Calculated properties

According to GGA-PBE, tetragonal WGeSi (I4mm, no. 107) has an average volume per atom of 14.6 A^3/atom. At the GGA-PBE level, cubic V<sub>6</sub>SnSb (Pm-3, no. 200) (+2% isotropic strain within the (110) plane) shows an average volume per atom of 15.4 A^3/atom. According to GGA-PBEsol, spinel nickel(II) chromite (Fd-3m, no. 227) has an average volume per atom of 9.9 A^3/atom. In the lab, it shows a volume of 10.24 Å³/atom (302 K, diffraction). At the r²SCAN level, monoclinic Au<sub>3</sub>Cu<sub>5</sub>O<sub>4</sub> (C2, no. 5) shows an average volume per atom of 14.6 A^3/atom. According to SevenNet-l3i5 (machine-learned potential), trigonal Ga<sub>2</sub>NP (P3m1, no. 156) (+3% isotropic strain within the (0001) plane) has an average volume per atom of 16.9 A^3/atom. At the PBE+D3(BJ) level, hexagonal GaAlBN<sub>3</sub> (P6<sub>3</sub>mc, no. 186) shows an average volume per atom of 13.4 A^3/atom. At the GGA-PBE level, cubic Zr<sub>3</sub>Ni<sub>20</sub>B<sub>6</sub> (Fm-3m, no. 225) shows an average volume per atom of 10.5 A^3/atom. At the LDA level, trigonal magnesium germanium nitride (P3m1, no. 156) (-1% isotropic strain within the (0001) plane) shows an average volume per atom of 11.5 A^3/atom.